{"formula": "CsCuF3", "sg": "I4/mcm", "xc": "r2SCAN+U", "calculated band-gap energy [eV]": 3.11}
{"formula": "NaAg3Sc4S8", "sg": "C2", "xc": "HSE06 hybrid DFT", "calculated band-gap energy [eV]": 2.08}
{"formula": "Li4N2O", "sg": "Imm2", "xc": "r2SCAN meta-GGA", "energy above the lowest-energy combination of other phases [meV/atom]": 57, "N(EF) [per eV per atom]": 0.08}
{"formula": "cinnabar HgTe", "sg": "P3121", "experiment": "HgTe (F-43m): shear modulus 14.7 GPa, Young's modulus 39.4 GPa (290 K, Hill average from single-crystal stiffnesses)", "xc": "r2SCAN+rVV10", "shear modulus G [GPa]": 14, "Young's modulus [GPa]": 36}
{"formula": "B6O18Sr3TiZr2", "sg": "P-1", "xc": "r2SCAN meta-GGA", "cell volume per atom [Å³/atom]": 11.9}
{"formula": "C3Y4", "sg": "I-43d", "xc": "HSE06 hybrid DFT", "formation energy [eV per atom]": -0.31}
{"formula": "S2Te7", "sg": "C2", "xc": "strained cells' levels (r2SCAN, without spin-orbit coupling)", "hole deformation potential Ξh [eV]": 2.4}
{"formula": "Bi2Rh3S2", "sg": "R-3m", "xc": "r2SCAN meta-GGA", "cell volume per atom [Å³/atom]": 19.3}